Compound; Space group; Functional; Remark; Result; expt.
pyrochlore gadolinium hafnate; -; DFT (r2SCAN); -; "wavenumber shift per unit pressure of the highest-lying mode 4.5 cm-1/GPa; mode Grüneisen parameter γ(ω_max) 1.04; minimum of −∂ln ω_i/∂ln V over modes with ω_i ≥ 50 cm-1 0.8; B_0 182 GPa"; -
La3AgSnS7; P63; DFT (r2SCAN); -; "wavenumber shift per unit pressure of the highest-lying mode 5.3 cm-1/GPa; mode Grüneisen parameter γ(ω_max) 0.83; minimum of −∂ln ω_i/∂ln V over modes with ω_i ≥ 50 cm-1 0.44; B_0 61 GPa"; -
PrCu2Si2; I4/mmm; DFT (r2SCAN); -; "wavenumber shift per unit pressure of the highest-lying mode 6.4 cm-1/GPa; mode Grüneisen parameter γ(ω_max) 1.97; minimum of −∂ln ω_i/∂ln V over modes with ω_i ≥ 50 cm-1 1.61; B_0 117 GPa"; -
YPt2Sn; P63/mmc; DFT (r2SCAN); -; "wavenumber shift per unit pressure of the highest-lying mode 2.6 cm-1/GPa; mode Grüneisen parameter γ(ω_max) 2.03; minimum of −∂ln ω_i/∂ln V over modes with ω_i ≥ 50 cm-1 1.2; B_0 139 GPa"; -
tetragonal yttrium dicarbide; I4/mmm; DFT (r2SCAN); -; "wavenumber shift per unit pressure of the highest-lying mode 2.8 cm-1/GPa; mode Grüneisen parameter γ(ω_max) 0.19; minimum of −∂ln ω_i/∂ln V over modes with ω_i ≥ 50 cm-1 0.19; B_0 114 GPa"; -
D022 VPt3; I4/mmm; DFT (r2SCAN); -; "wavenumber shift per unit pressure of the highest-lying mode 2.2 cm-1/GPa; mode Grüneisen parameter γ(ω_max) 3.01; minimum of −∂ln ω_i/∂ln V over modes with ω_i ≥ 50 cm-1 2.36; B_0 254 GPa"; -
Hf2NbC3; P-3m1; DFT (r2SCAN); -; "wavenumber shift per unit pressure of the highest-lying mode 2.9 cm-1/GPa; mode Grüneisen parameter γ(ω_max) 1.20; minimum of −∂ln ω_i/∂ln V over modes with ω_i ≥ 50 cm-1 1.16; B_0 268 GPa"; -
beta-tantalum metal; P-421m; DFT (r2SCAN); In frozen waves, with the same functional and other k-points, the mode nearest to the one at 4i cm⁻¹ lies at 11, so that frequency is doubtful; "wavenumber shift per unit pressure of the highest-lying mode 1.7 cm-1/GPa; mode Grüneisen parameter γ(ω_max) 1.48; B_0 204 GPa"; Ta (Im-3m): bulk modulus = 200 GPa (298 K, isothermal)
molybdenite (molybdenum(IV) sulfide); P63/mmc; r2SCAN+rVV10; -; "wavenumber shift per unit pressure of the highest-lying mode 3.2 cm-1/GPa; mode Grüneisen parameter γ(ω_max) 0.27; minimum of −∂ln ω_i/∂ln V over modes with ω_i ≥ 50 cm-1 0.15; B_0 40 GPa"; bulk modulus = 53.4 GPa (powder, energy-dispersive synchrotron XRD in a diamond anvil cell)
Nd2Mo2O7; I41/a; r2SCAN+U; -; "wavenumber shift per unit pressure of the highest-lying mode 4.3 cm-1/GPa; mode Grüneisen parameter γ(ω_max) 1.18; minimum of −∂ln ω_i/∂ln V over modes with ω_i ≥ 50 cm-1 0.48; B_0 191 GPa"; -
NbNiGe; Pnma; DFT (r2SCAN); -; "wavenumber shift per unit pressure of the highest-lying mode 3.0 cm-1/GPa; mode Grüneisen parameter γ(ω_max) 1.98; minimum of −∂ln ω_i/∂ln V over modes with ω_i ≥ 50 cm-1 0.9; B_0 203 GPa"; -
G-phase Zr6Co16Ge7; -; DFT (r2SCAN); -; "wavenumber shift per unit pressure of the highest-lying mode 3.5 cm-1/GPa; mode Grüneisen parameter γ(ω_max) 1.76; minimum of −∂ln ω_i/∂ln V over modes with ω_i ≥ 50 cm-1 1.3; B_0 174 GPa"; -
Ag2MgGeSe4; I-4; r2SCAN+rVV10; -; "wavenumber shift per unit pressure of the highest-lying mode 9.3 cm-1/GPa; mode Grüneisen parameter γ(ω_max) 1.77; minimum of −∂ln ω_i/∂ln V over modes with ω_i ≥ 50 cm-1 -0.6; B_0 55 GPa"; -
quadruple perovskite SmCu3Fe4O12; -; r2SCAN+U; -; "wavenumber shift per unit pressure of the highest-lying mode 4.2 cm-1/GPa; mode Grüneisen parameter γ(ω_max) 1.48; minimum of −∂ln ω_i/∂ln V over modes with ω_i ≥ 50 cm-1 0.2; B_0 210 GPa"; -
NiPt2O6; P-31m; r2SCAN+U; -; "wavenumber shift per unit pressure of the highest-lying mode 4.7 cm-1/GPa; mode Grüneisen parameter γ(ω_max) 1.11; minimum of −∂ln ω_i/∂ln V over modes with ω_i ≥ 50 cm-1 0.12; B_0 156 GPa"; -
BaAlGeF; P4/nmm; DFT (r2SCAN); -; "wavenumber shift per unit pressure of the highest-lying mode 5.6 cm-1/GPa; mode Grüneisen parameter γ(ω_max) 0.89; minimum of −∂ln ω_i/∂ln V over modes with ω_i ≥ 50 cm-1 -0.2; B_0 53 GPa"; -
monoclinic gallium(II) telluride; -; r2SCAN+rVV10; -; "wavenumber shift per unit pressure of the highest-lying mode 4.5 cm-1/GPa; mode Grüneisen parameter γ(ω_max) 0.31; minimum of −∂ln ω_i/∂ln V over modes with ω_i ≥ 50 cm-1 -0.3; B_0 20 GPa"; bulk modulus = 36.1 GPa (high-pressure diffraction)
Ti3O5; C2/m; r2SCAN+U; -; "wavenumber shift per unit pressure of the highest-lying mode 1.2 cm-1/GPa; mode Grüneisen parameter γ(ω_max) 0.23; minimum of −∂ln ω_i/∂ln V over modes with ω_i ≥ 50 cm-1 -0.29; B_0 144 GPa"; -
Gd2HfO5; C2/c; DFT (r2SCAN); -; "wavenumber shift per unit pressure of the highest-lying mode 7.6 cm-1/GPa; mode Grüneisen parameter γ(ω_max) 1.44; B_0 136 GPa"; -
In3GaN4; Cm; DFT (r2SCAN); -; "wavenumber shift per unit pressure of the highest-lying mode 5.3 cm-1/GPa; mode Grüneisen parameter γ(ω_max) 1.28; minimum of −∂ln ω_i/∂ln V over modes with ω_i ≥ 50 cm-1 -1.0; B_0 150 GPa"; -
LiErGe; P-62m; DFT (r2SCAN); -; "wavenumber shift per unit pressure of the highest-lying mode 9.5 cm-1/GPa; mode Grüneisen parameter γ(ω_max) 1.54; minimum of −∂ln ω_i/∂ln V over modes with ω_i ≥ 50 cm-1 0.9; B_0 66 GPa"; -
dolomite-type CaSn(BO3)2; -; DFT (r2SCAN); -; "wavenumber shift per unit pressure of the highest-lying mode 5.2 cm-1/GPa; mode Grüneisen parameter γ(ω_max) 0.51; minimum of −∂ln ω_i/∂ln V over modes with ω_i ≥ 50 cm-1 -0.28; B_0 122 GPa"; -
ZrCoGa; P-62m; DFT (r2SCAN); -; "wavenumber shift per unit pressure of the highest-lying mode 3.1 cm-1/GPa; mode Grüneisen parameter γ(ω_max) 1.85; minimum of −∂ln ω_i/∂ln V over modes with ω_i ≥ 50 cm-1 1.2; B_0 143 GPa"; -
AgBS2; R3c; DFT (r2SCAN); -; "wavenumber shift per unit pressure of the highest-lying mode 6.9 cm-1/GPa; mode Grüneisen parameter γ(ω_max) 0.20; minimum of −∂ln ω_i/∂ln V over modes with ω_i ≥ 50 cm-1 -0.61; B_0 27 GPa"; -